First-principles data

Q: What does EAM (force field) give for a (0001)-oriented surface of Mg-Au compound Mg<sub>3</sub>Au in P6<sub>3</sub>/mmc (t<sub>film</sub> = 17.1 Å)?
A: The surface energy is 0.31 J/m².

Q: What does LDA give for an I substitutional on S (next to 3 Pt) in tin platinum sulfide SnPtS<sub>4</sub> in P-3m1 (1 in every 16 substituted) (remark: doubtful: it includes the strain energy of another functional's geometry)?
A: The substitution energy is 0.89 eV.

Q: What does HSE06 give for the (11-20) surface of PbCdSeTe in R3m (6.5 Å film)?
A: The ionization potential is 5.41 eV.

Task: estimate the LDA result for a two-dimensional crystal of magnesium tin iodide MgSnI<sub>6</sub>.
Answer: ionization potential 6.61 eV

Task: estimate the WC result for B2 CoAl in Pm-3m.
Answer: volume 11.3 Å³ per atom

Q: What does SevenNet-0 (machine-learned potential) give for the rhodium iridium oxide RhIrO<sub>4</sub> in Cmmm?
A: The volume is 10.9 Å³ per atom.

Q: What does PBE give for the (010) surface of Na2Au2PbGe in Cm (6.9 Å film)?
A: The theoretical band gap is 0.00 eV.

Q: What does r2SCAN give for α-PbO2-type stannic oxide?
A: The lattice constant a is 4.732 Å, the lattice constant b is 5.743 Å and the lattice constant c is 5.238 Å.
In the lab, SnO2 (Pbcn) shows a = 4.714, b = 5.727, c = 5.214 Å (powder, X-ray diffraction, on the paper's own axes).

Q: What does LAK give for a two-dimensional crystal of Pb<sub>4</sub>S<sub>3</sub>O?
A: The electron affinity is 2.90 eV.

Q: What does rev-vdW-DF2 give for a two-dimensional crystal of alpha-lead monoxide in P4/nmm (4L)?
A: The ionization potential is 4.38 eV.

Q: What does PET-MAD-S 1.6 (machine-learned potential) give for Sn<sub>2</sub>GeSeTe<sub>2</sub> in P3m1?
A: The elastic constant C44 is 26.16 GPa and the Poisson's ratio (Hill average) is 0.230.

Q: What does LDA give for the yttrium scandium nitride YSc<sub>2</sub>N<sub>3</sub> in P-3m1?
A: The density of states within about 0.4 eV of the Fermi level is 0.045 states/eV per atom.

Task: estimate the r2SCAN result for a (10-11)-oriented film of nickel subsulphide (approx. thickness 8 Å, Cr instead of the outermost Ni) (remark: doubtful).
Answer: work function 3.94 eV

Task: estimate the LDA result for a two-dimensional crystal of hafnium dioxide in P-3m1 (2L).
Answer: ionization potential 8.18 eV

Q: What does r²SCAN+rVV10 give for Sb substituting for Pt (next to 2 S and 4 Se) in Pt2SSe3 in Pm (25% Sb)?
A: The density of states within about 0.4 eV of the Fermi level is 0.346 states/eV per atom.

Q: What does HSE06 give for a (010)-oriented surface of SnGe<sub>4</sub>Si in Imm2 (slab thickness 8.2 Å, H-passivated)?
A: The theoretical band gap is 1.51 eV.

Task: estimate the PBE result for a (10-10) film of PtSb (about 11 Å thick, with Sn for the outermost Sb).
Answer: theoretical band gap 0.00 eV

Q: What does MACE-MPA-0 (machine-learned potential) give for the cesium yttrium mercury selenide CsYHgSe<sub>3</sub> in Cmcm?
A: The formation energy is -1.25 eV per atom.

Task: estimate the optB88-vdW result for a neutral Nb antisite on the W site in niobium tungsten molybdenum selenide NbW<sub>2</sub>MoSe<sub>8</sub> in P-6m2 (supercell size: 36 atoms).
Answer: density of states within about 0.4 eV of the Fermi level 0.342 states/eV per atom

Task: estimate the r2SCAN result for Nb<sub>2</sub>CN in Imm2.
Answer: density of states within about 0.2 eV of the Fermi level 0.499 states/eV per atom and mean Fermi velocity 3.537 10⁵ m/s

Q: What does PBE give for the tin germanide SnGe<sub>7</sub> in Pmm2?
A: The lattice constant a is 4.151 Å, the lattice constant b is 8.314 Å and the lattice constant c is 5.884 Å.

Q: What does HSE06@PBE give for a two-dimensional crystal of orthorhombic tin(II) selenide in Pnma (3L)?
A: The theoretical smallest direct gap is 1.408 eV.
Measurements on bulk SnSe (orthorhombic, Pnma) find a smallest direct gap of 1.2 eV (300 K).

Task: estimate the PBEsol result for a (0001)-oriented surface of beta-tin(IV) nitride (t<sub>film</sub> = 5.2 Å).
Answer: mean distance to the nearest neighbour 2.007 Å, distance between the film's outermost nuclei 4.777 Å and shortest distance between two atoms 1.935 Å

Task: estimate the LDA result for a (10-10)-oriented surface of Li-Au-Sn compound LiAuSn<sub>2</sub> in P-3m1 (t<sub>film</sub> = 14.9 Å).
Answer: work function 4.05 eV

Q: What does PBEsol give for a Cd substitutional on Al in AlCr<sub>2</sub>B<sub>2</sub> MAB phase (biaxially strained by +1% in the ordered crystal's own (100) plane, 1 out of 5)?
A: The density of states within about 0.4 eV of the Fermi level is 0.600 states/eV per atom.

Q: What does LDA give for the Mn-Fe compound MnFe in P4/mmm (remark: doubtful)?
A: The density of states within about 0.2 eV of the Fermi level is 1.411 states/eV per atom and the mean Fermi velocity is 3.436 10⁵ m/s.

Task: estimate the SevenNet-0 (machine-learned potential) result for the indium gallium antimonide In<sub>2</sub>GaSb<sub>3</sub> in P3m1.
Answer: elastic constant C44 12.09 GPa

Q: What does r2SCAN give for the lithium bismuth antimonide Li<sub>9</sub>BiSb<sub>2</sub> in Immm (remark: doubtful)?
A: The mean electron effective mass is 0.34 electron masses.

Task: estimate the PBE result for a (100)-oriented surface of calcium beryllium germanide CaBe<sub>2</sub>Ge<sub>2</sub> in P4/nmm (t<sub>film</sub> = 10.1 Å).
Answer: surface energy 0.91 J/m²

Q: What does r²SCAN+rVV10 give for a (11-20)-oriented surface of wurtzite magnesium telluride (t<sub>film</sub> = 6.8 Å)?
A: The electron affinity is 2.82 eV.

Task: estimate the PBE result for a (100)-oriented surface of tungsten vanadium oxide WVO<sub>4</sub> in Cmmm (t<sub>film</sub> = 6.6 Å).
Answer: net magnetic moment 0.22 μB per atom

Q: What does PBE give for the magnesium cadmium zinc telluride MgCdZnTe<sub>3</sub> in P3m1?
A: The bulk modulus is 37 GPa.